Computed values

r²SCAN+rVV10 run on O4Y2 (C2/m) finished: ρ_calc = 5.26 g/cc, formation energy with respect to competing phases = -16 meV per atom, atomisation energy per atom = 6.64 eV atom⁻¹
HSE06 hybrid DFT run on lithium gallium nitride (Li3Ga2N3) (R-3m) finished: calculated E_g = 2.76 eV
r2SCAN meta-GGA run on VP2O6 (C2/c) finished: volume = 11.6 Å³ per atom
HSE06 hybrid DFT run on AlO3Sb (P6322) finished: calculated E_g = 3.70 eV
r2SCAN meta-GGA run on potassium iron silicide (K6FeSi8) (P-1), ISPIN = 1 finished: ρ_calc = 1.90 g/cc, atomisation energy per atom = 3.13 eV atom⁻¹
r2SCAN meta-GGA run on niobium vanadium carbide (Nb4V3C6) (R3) finished: volume = 11.2 Å³ per atom
HSE06 hybrid DFT run on GaTiF7 (P3121) finished: calculated minimum direct band gap = 6.70 eV
r²SCAN+rVV10 run on Ti-Re-Tl compound Ti2ReTl (P4/nmm), (001) facet finished: γ_surf = 0.53 J/m²
r²SCAN+rVV10, with faces that a learned potential relaxed and DFT didn't run on ZnSnP2 (P-4m2) finished: formation energy of a 5 nm nanoparticle from MLIP-relaxed slabs (no DFT relaxation) = -0.088 eV atom⁻¹
r2SCAN meta-GGA run on EuTiO3 (Pm-3m) finished: bulk modulus = 196 GPa [measured: bulk modulus = 180.9 GPa (cubic perovskite, powder, 300 K, high-pressure x-ray diffraction)]
r²SCAN+rVV10 run on WC-type HfS (P-6m2) finished: volume = 17.0 Å³ per atom
optB86b-vdW run on N2O (Pnma) finished: E_f = -0.01 eV atom⁻¹
r²SCAN+rVV10 run on DyTiO3Cl (C2/m) finished: volume = 14.7 Å³ per atom
HSE06 hybrid DFT run on Zn2GaO2N (Cmc21) finished: net spin moment = 0.00 Bohr magnetons per atom
HSE06 hybrid DFT run on GaLiN4Si2 (I-4) finished: calculated minimum direct band gap = 4.87 eV, calculated band gap with SOC = 4.57 eV, ρ_calc = 4.00 g/cc, formation energy with respect to competing phases = 25 meV per atom
r2SCAN meta-GGA run on molybdenum nitride (Mo4N5) (C2/m) finished: bulk modulus = 333 GPa